Calculated properties

DFT-r2SCAN predicts that rocksalt yttrium arsenide has a plasma energy ħω_p (r2SCAN) of 1.72 eV, a r2SCAN resistivity of a square wire of width 8 nm at 300 K of 132.9 μΩ-cm, a phonon contribution to the resistivity at 77 K (Ziman formula, r2SCAN meta-GGA) of 4.55 μΩ-cm, a r2SCAN relative temperature coefficient of the electron-phonon resistivity, d(ln ρ)/dT, at 300 K of 0.37 % per K, a r2SCAN Drude scattering time τ at 300 K of 46.3 fs and a resistivity anisotropy ρ_max/ρ_min (r2SCAN) of 1. DFT-r2SCAN gives NaAsF6 (sodium hexafluoroarsenate) (space group Fm-3m, no. 225) an optical dielectric constant of 1.70, a frequency of the lowest Γ-point optical mode of -39 cm⁻¹ and a maximum phonon frequency ω_max at Γ (with NAC) of 748 cm⁻¹. DFT-r2SCAN predicts that RbLiTeO3 (space group R3m, no. 160) has a cell volume per atom of 19.1 Å3/atom. a learned potential, quasi-harmonic to first order, on a structure that the potential relaxed and DFT didn't gives Mg5Rh6Sb6 (space group Im-3m) an orientationally averaged coefficient of linear thermal expansion α at 300 K from a machine-learned interatomic potential of 12.6 ×10⁻⁶ K⁻¹, a mean linear thermal expansion coefficient from 300 to 1000 K predicted by a machine-learning potential of 13.1 ×10⁻⁶ K⁻¹, a MLIP-predicted mode-averaged Gruneisen parameter at T = 300 K of 1.86, a constant-volume temperature derivative of pressure at 300 K from a machine-learned force field of 3.89 MPa/K, an αa(300 K) from a machine-learned interatomic potential of 12.6 ×10⁻⁶ K⁻¹ and an αb (300 K, MLIP) of 12.6 ×10⁻⁶ K⁻¹. PBEsol with the coupling to phonons predicts that Ti2O3F (space group P4/mmm, no. 123) has a γ of 4.24 mJ/(mol K²). HSE06+D3 predicts that LiBa(CO3)F (space group P-6c2, no. 188) has a cell volume per atom of 12.7 Å3/atom. r2SCAN, of the electrons alone, at long wavelengths gives KIO3 (potassium iodate) (space group R3, no. 146) a real part of the refractive index of 1.807 and a double refraction of 0.120. Experimentally, KIO3 (triclinic, P1) has a refractive index of 1.828 (single crystal, at 500 nm, middle principal value). DFT-r2SCAN predicts that CaCr2Se4 (space group P2/m, no. 10) has an average electron effective mass of 0.62 m0. DFT-r2SCAN gives SrPd2Al2 (space group P4/nmm, no. 129) a solar absorptivity of a planar surface of 26 %, a −ε1/ε2 at 633 nm of 1.03, a power reflection coefficient at 633 nm of 69 %, a daylight transmittance at a film thickness of 10 nm of 40 % and a 633 nm reflectivity contrast between light polarizations of 11 points. DFT-HSE06 predicts that Cs2TiW3O12 (space group R-3m, no. 166) has a calculated minimum vertical gap between the valence and conduction bands of 4.02 eV, a calculated band gap in the presence of spin-orbit coupling of 3.75 eV and a crystal density of 6.52 g/cm^3. Experimentally, CsTi0.5W1.5O6 (alloy, Fd-3m) has a band gap of 3.5 eV (diffuse reflectance). r2SCAN, of the electrons alone, at long wavelengths predicts that pyrochlore Lu2Ge2O7 (space group Fd-3m) has a real part of the refractive index of 2.025 and a double refraction of 0.000. r2SCAN+rVV10 gives CsCu2I3 (space group Cmcm) a crystal density of 5.19 g/cm^3 and a cohesive energy Ec of 2.96 eV atom⁻¹. When it is measured, the density is 5.01 g/cm³ (single crystal). DFT-r2SCAN gives AcOBr (space group P4/nmm) a cell volume per atom of 23.5 Å3/atom. Experiment gives AcOBr (P4/nmm) a volume of 22.62 Å³/atom (diffraction). DFT-r2SCAN gives AgPbMgF5 (space group C2/c, no. 15) a cell volume per atom of 13.3 Å3/atom. DFT-r2SCAN predicts that CaIrSb (space group F-43m, no. 216) has a formation energy from the elements of -0.50 eV atom⁻¹. DFT-r2SCAN predicts that SrGaSi (space group Pmmm, no. 47) has a crystal density of 4.30 g/cm^3, a signed distance to the hull of all other phases (positive above) of -6 meV/atom, a cohesive energy Ec of 3.65 eV atom⁻¹ and a DOS(EF) of 0.33 per eV per atom. DFT-r2SCAN gives Ba2CaHg (space group P4/mmm, no. 123) a formation energy from the elements of -0.30 eV atom⁻¹. DFT-r2SCAN predicts that YPt2B (space group P6222, no. 180) has a cell volume per atom of 16.3 Å3/atom. r2SCAN+rVV10 gives Cu3TeI (space group Pmm2) a cell volume per atom of 22.5 Å3/atom. r2SCAN, from the Fermi surface predicts that Ba5Ac2Nb16O40 (space group Pm, no. 6) has a mean plasma frequency of 2.16 eV. DFT-r2SCAN predicts that Ni3Be2Si2 (space group R-3m, no. 166) has a r2SCAN resistivity of a square wire of width 8 nm at 300 K of 19.9 μΩ-cm. r2SCAN+rVV10 gives NaSrBi (space group P63/mmc, no. 194) a calculated band gap Eg of 0.00 eV. DFT-r2SCAN gives PdBi2 (space group Fm-3m) a formation energy from the elements of -0.21 eV atom⁻¹. HSE06 with spin-orbit coupling predicts that Ga2Te5(NH2)2 (space group P1, no. 1) has a fraction of the CBM spin texture along a single axis (HSE06) of 87 %, a HSE06 spin splitting at the conduction band minimum of 43 meV, a HSE06 band gap including spin-orbit coupling of 1.65 eV, a VB-edge spin splitting Δv from HSE06 of 163 meV, a HSE06 Rashba coefficient αR at the CBM of 0.53 eV Å and a HSE06-calculated overall uniaxial share of spin polarisation at the conduction band edge of 85 %.